First-principles data

| formula | space group | theory | remark | bulk modulus K [GPa] | expt. |
|---|---|---|---|---|---|
| Sc₃Pt₂ | P3̄m1 | DFT (PBEsol) | - | 119 | - |
| Ti2W2CoPt3Si8 | C2/m | PET-OMat-S (machine-learned potential) | - | 166 | - |
| Ti3Zn2Ga | Cmmm | DFT (PBEsol) | - | 126 | - |
| V₄Ni₅ | I4/mmm | PET-OMat-S (machine-learned potential) | - | 197 | - |
| CaCuPtGe2 | I-4m2 | PET-OMAD-S (machine-learned potential) | - | 94 | - |
| La₂Ir₂ZnPd | C2/m | r2SCAN meta-GGA | - | 131 | - |
| CaInClBr₂ | Cmcm | DFT (PBEsol) | - | 23 | - |
| Al₃GaN₃P | Pm | SevenNet-l3i5 (machine-learned potential) | - | 141 | - |
| HfNb₂VC₄ | I4/mmm | MACE-MPA-0 (machine-learned potential) | - | 288 | - |
| LaY₅N₆ | C2/m | PET-MAD-S 1.6 (machine-learned potential) | - | 143 | - |
| Li₂BeSiSe₄ | I4̄ | DFT (PBEsol) | - | 43 | - |
| BaSr2CaO4 | P4/mmm | r2SCAN meta-GGA | - | 91 | - |
| Y6GaSn2 | P-62m | SevenNet-l3i5 (machine-learned potential) | - | 59 | - |
| Ti₃W₄ | R3̄m | EAM (force field) | - | 184 | - |
| ZnTa2N4 | Fd-3m | DFT (PBEsol) | - | 222 | - |
| BaSrTiSnO₆ | F4̄3m | DFT (PBEsol) | - | 168 | - |
| AlB2-type tantalum diboride | - | DFT (PBEsol) | - | 320 | bulk modulus 336.3 GPa (AlB2-type hexagonal, powder, equation of state from high-pressure X-ray diffraction) |
| MnNb5Ge2 | P-4m2 | DFT (PBEsol) | - | 198 | - |
| Mg₃La₄Ge | P4/mmm | PET-MAD-S 1.6 (machine-learned potential) | - | 41 | - |
| ordered In₀.₇₅Ga₀.₂₅Te₀.₂₅Se₀.₂₅S₀.₅ | Pm | DFT (PBEsol) | - | 29 | - |
| CaIrFeGe₂ | I4̄m2 | DFT (PBEsol) | - | 118 | - |
| CaRhZn | Pnma | SevenNet-0 (machine-learned potential) | - | 73 | - |
| HfPTe | Immm | MACE-MPA-0 (machine-learned potential) | - | 55 | - |
| WMo₄Al | P1̄ | SevenNet-l3i5 (machine-learned potential) | - | 233 | - |
| V₂Co₅Ni | I4/mmm | DFT (PBEsol) | - | 262 | - |
| Sc₂AsSe | P6₃/mmc | HSE06 hybrid DFT | - | 91 | - |
| CsTlSe2 | I4/mcm | DFT (PBEsol) | - | 19 | - |
| Ba₂MgS₂I₂ | I4/mmm | PET-MAD-S 1.6 (machine-learned potential) | - | 33 | - |
| Sb₂Si₃S₉ | P6₃/m | PET-MAD-S 1.6 (machine-learned potential) | - | 18 | - |
| Mn₄Fe₂PtNi₃ | P4mm | r2SCAN meta-GGA | doubtful: it relaxed to a cell whose proportions differ from the given one's by over 8% | 150 | - |
| LiGaSeS | I212121 | DFT (PBEsol) | - | 43 | - |
| Lu2PdCu | Pmc21 | PET-OMat-S (machine-learned potential) | - | 85 | - |